| formula | space group | case | functional | result | experimental value |
|---|---|---|---|---|---|
| Sr5Bi3 | P63/mcm | - | DFT (PBEsol) | density 5.96 g/cm³; energy above competing phases -37 meV/atom; states at Fermi level 0.17 per eV per atom | density 5.77 g/cm³ (Mn5Si3 type, X-ray diffraction) |
| cubic NaCs2SbCl6 | - | - | the study of doping limits (r²SCAN+rVV10, against HSE06's band edges) | n-type doping limit below the conduction-band bottom 2.09 eV | - |
| MoMg3O6 | R3 | - | r²SCAN, at 300 K with vibrations | volume at 300 K with vibrations by r2SCAN 10.61 Å³ per atom | - |
| Zr4InS8 | R-3m | - | DFT (r2SCAN) | volume 26.7 Å³ per atom | - |
| orthorhombic TiCaO3 | - | - | G0W0 with the Bethe-Salpeter equation (from r²SCAN) | calculated optical gap by G0W0 and the Bethe-Salpeter equation 3.89 eV; energy of the lowest direct exciton by G0W0 and the Bethe-Salpeter equation 3.89 eV; calculated binding energy of the exciton that the optical gap counts 0.35 eV | band gap 3.46 eV (orthorhombic perovskite) |
| HfThN2 | R-3m | - | DFT (r2SCAN) | density 12.96 g/cm³; energy above competing phases 26 meV/atom; cohesive energy 7.29 eV/atom; states at Fermi level 0.26 per eV per atom | - |
| beta-WB | Cmcm | (111) surface | DFT (r2SCAN) | adsorption energy of O by r2SCAN -0.857 eV | - |
| Pt2S3 | R-3m | - | r²SCAN+D4 | bulk modulus 55 GPa | - |
| Lu2Ni2Al | Immm | - | DFT-LDA | shear modulus 47 GPa; Young's modulus 125 GPa | - |
| pyrite-type PtN2 | - | - | r²SCAN+rVV10 | bulk modulus 332 GPa | bulk modulus 372 GPa (X-ray equation of state) |
| α-MoHg2O4 | - | - | r²SCAN+D4 | density 8.23 g/cm³; energy above competing phases -23 meV/atom | - |
| ZrAg2Te3 | C2/m | - | evGW0 from r²SCAN | least direct gap by evGW0 1.15 eV | - |